crystal; symmetry; case; observed; method; WF [eV]
BiNa; -; slab model of the (110) surface, approximately 12 Å thick, {100} in cubic notation, with lithium replacing the outermost sodium; -; DFT (PBEsol); 4.10
(11-20)-oriented CuIr surface; P-6m2; d_slab = 6.6 Å; -; WC; 4.79
L12 FeNi3; Pm-3m; (111) surface, 6.0 Å film; -; DFT (PBE); 4.77
(10-10)-oriented AlMg surface; R-3m; d_slab = 5.3 Å; -; DFT (PBEsol); 3.95
(010)-oriented TaTiSi4 surface; Amm2; d_slab = 3.5 Å; -; DFT (PBEsol); 4.71
(110)-oriented bcc In surface; -; d_slab = 7.9 Å; In (I4/mmm): work function 4.12 eV; DFT (PBEsol); 4.04
(001)-oriented Al2CoRu surface; P2_1; d_slab = 4.7 Å; -; DFT (PBE); 4.33
(001)-oriented η-Sn4Au surface; Ccce; d_slab = 6.7 Å; -; DFT (PBE); 3.99